First-principles data

## 1T-TiS2 in P-3m1
optB88-vdW results
heat of formation: -1.43 eV/atom
lab value: formation enthalpy = -407.1 kJ/mol (A (low-temperature solid), 298 K)

## C15 HfCo2 in Fd-3m
r²SCAN results
heat of formation: -0.28 eV/atom
lab value: formation enthalpy = -118.2 kJ/mol (298 K, direct synthesis calorimetry)

## Pt2Al3 in P-3m1
B3LYP results
heat of formation: -1.25 eV/atom
lab value: formation enthalpy = -475 kJ/mol, or -0.9846 eV/atom (quoted from the de Boer and Pretorius compilations)

## K2Ce(PO4)2 in I41/amd
rev-vdW-DF2 results
heat of formation: -2.67 eV/atom

## natrotantite (Na2Ta4O11)
HSEsol results
heat of formation: -2.91 eV/atom

## Na2In2SiS6 in Cc
GGA-PBE results
heat of formation: -0.86 eV/atom

## Mo2BC in Cmcm
rev-vdW-DF2 results
heat of formation: -0.30 eV/atom

## rock salt YSb
GGA-PBE results
heat of formation: -1.18 eV/atom
lab value: formation enthalpy = -53 kcal/mol (NaCl type)

## B33 HfPt in Cmcm
SCAN results
heat of formation: -1.38 eV/atom
lab value: formation enthalpy = -226 kJ/mol (experimental value quoted from Gachon et al.)

## Ba4Ru3O10 in Cmce
DFT-LDA results
heat of formation: -2.27 eV/atom

## Pb4(BO3)2(SO4) in P21/c
r2SCAN, corrected for spin-orbit coupling results
heat of formation: -1.73 eV/atom

## Cr2N in P-31m
r2SCAN+rVV10 results
heat of formation: -0.48 eV/atom
lab value: formation enthalpy = -125.5 kJ/mol (hexagonal, 298 K)

## EuGa2Se4 in Fddd
GGA-PBE results
heat of formation: -1.03 eV/atom

## K3Ta2AsSe11 in Cc
r2SCAN0 results
heat of formation: -0.91 eV/atom

## rhombohedral B4C
SCAN results
heat of formation: -0.05 eV/atom
lab value: formation enthalpy = -71.13 kJ/mol (298 K)

## TmFeO3 in Pnma
revPBE results
heat of formation: -2.30 eV/atom

## inverse spinel MgIn2S4 in Imma
vdW-DF3-opt2 results
heat of formation: -0.89 eV/atom

## gamma-WO3
optB86b-vdW results
heat of formation: -2.28 eV/atom
lab value: formation enthalpy = -842.9 kJ/mol

## NaYbP2S6 in P-1
MS2 results
heat of formation: -0.93 eV/atom

## K4Nb6O17 in Pna21
r²SCAN results
heat of formation: -2.81 eV/atom

## chalcopyrite CuAlSe2
vdW-DF2 results
heat of formation: -0.74 eV/atom

## monoclinic MoO2 in P21/c
rev-vdW-DF2 results
heat of formation: -2.10 eV/atom
lab value: formation enthalpy = -588.7 kJ/mol (298 K)

## Ce15B8N25 in R-3c
r2SCANh results
heat of formation: -1.62 eV/atom

## δ-TaN in Fm-3m
LAK results
heat of formation: -0.81 eV/atom
lab value: TaN (phase not stated): formation enthalpy = -252.3 kJ/mol (298 K)

## Na2In2GeS6 in Cc
HSE results
heat of formation: -0.87 eV/atom

## LiNiPO4 in Pnma
HSEsol results
heat of formation: -2.27 eV/atom

## A15 V3Ir
GGA-PBE results
heat of formation: -0.50 eV/atom

## lawsonite (CaAl2Si2O7(OH)2·H2O) in Cmcm
SCAN results
heat of formation: -2.60 eV/atom
lab value: formation enthalpy = -4879.1 kJ/mol for CaAl2Si2O7(OH)2(H2O) (lawsonite, single crystal)

## Ag2MoO4 in Fd-3m
DFT-LDA results
heat of formation: -1.31 eV/atom
lab value: formation enthalpy = -200.4 kcal/mol

## layered perovskite Sr2Nb2O7 in Cmc21
HSE06+D3 results
heat of formation: -3.07 eV/atom

## rock salt BaSe
HSE results
heat of formation: -2.29 eV/atom
lab value: formation enthalpy = -364 kJ/mol, or -1.89 eV/atom (cubic)

## CsCl-type YMg
LAK results
heat of formation: -0.13 eV/atom
lab value: formation enthalpy = -25.3 kJ/mol (by calorimetry)